When WZrTi2N2 (No. 38) is calculated with r2SCAN meta-GGA, the cell volume per atom is 13.1 A^3/atom. We ran DFT (PBEsol) on NbAgCuAl (No. 99) and found that its lowest Γ-point phonon frequency excluding acoustic modes (imaginary reported as negative) is 123.6 cm^-1, its phonon resistivity ρ_ph perpendicular to c at T = 300 K is 9.053 uOhm cm, its phonon resistivity ρ_ph parallel to c at T = 300 K is 14.52 uOhm cm and its mean free path l_e of conduction electrons at 300 K is 14.54 nm. Measurements on Al (Fm-3m) find a volume of 16.41 Å³/atom (diffraction). When Al (Fm-3m) is calculated with DFT-LDA, the cell volume per atom is 15.8 A^3/atom. As measured, SrAg5 (P6/mmm) has a volume of 21.29 Å³/atom (diffraction). When SrAg5 (No. 191) is calculated with DFT (PBEsol), the cell volume per atom is 20.8 A^3/atom.